compound; symmetry; theory; volume per atom [Å³/atom]; lab value
GaInO3; R3m, rhombohedral; DFT (PBEsol); 12.1; GaInO3 (P63/mmc): volume = 11.42 Å³/atom (diffraction)